Al3P2As (space group P3m1, #156) by GGA-PBE (remark: without LO-TO splitting) -> highest Γ-point phonon frequency 427 cm⁻¹
RbH (space group P63/mmc, #194) by MS2 (remark: without LO-TO splitting) -> highest Γ-point phonon frequency 542 cm⁻¹
ZrHfS2Se2, 2D sheet by PET-OMat-S+D3(BJ) (machine-learned potential) (remark: without LO-TO splitting) -> highest Γ-point phonon frequency 306 cm⁻¹
B20 CoSi (space group P213) by PET-OMat-S+D3(BJ) (machine-learned potential) (remark: without LO-TO splitting) -> highest Γ-point phonon frequency 453 cm⁻¹ [measured: highest zone-centre phonon = 423.4 cm⁻¹ (B20 cubic, single crystal, 40 K, inelastic neutron scattering)]
Al2PAs (space group P3m1), on the lattice of Ga2PAs by GGA-PBE (remark: without LO-TO splitting) -> highest Γ-point phonon frequency 401 cm⁻¹
Sb2Te3 (space group R-3m), -1.5% biaxial strain in the (0001) plane by CHGNet 0.3.0+D3(BJ) (machine-learned potential) (remark: without LO-TO splitting) -> highest Γ-point phonon frequency 125 cm⁻¹ [measured: unstrained Sb2Te3 (rhombohedral, R-3m): highest zone-centre phonon = 165 cm⁻¹ (Raman spectroscopy)]
C (space group Fmmm), +2% uniaxial strain along [100], other dimensions held by optB88-vdW (remark: without LO-TO splitting) -> highest Γ-point phonon frequency 1520 cm⁻¹ [measured: C (Fmmm): highest zone-centre phonon = 1584 cm⁻¹ (nanostructure, Raman)]
In8P3As5 (space group Pm, #6), ordering with Pm symmetry, 46% of pairs unlike by SevenNet-0 (machine-learned potential) (remark: without LO-TO splitting) -> highest Γ-point phonon frequency 303 cm⁻¹
WSSe, 2D sheet, both in-plane lattice constants changed by +0.75% by Stillinger-Weber (force field) (remark: without LO-TO splitting) -> highest Γ-point phonon frequency 483 cm⁻¹
HgZn2O3 (space group C2) by MACE-MPA-0 (machine-learned potential) (remark: without LO-TO splitting) -> highest Γ-point phonon frequency 472 cm⁻¹
Mg6Cd2CN (space group P4/mmm) by SevenNet-0 (machine-learned potential) (remark: without LO-TO splitting) -> highest Γ-point phonon frequency 531 cm⁻¹
α-GaN, +2.4% (10-10) biaxial strain by GGA-PBE (remark: without LO-TO splitting) -> highest Γ-point phonon frequency 617 cm⁻¹ [measured: unstrained GaN (P63mc): highest zone-centre phonon = 692 cm⁻¹ (300 K, inelastic x-ray scattering)]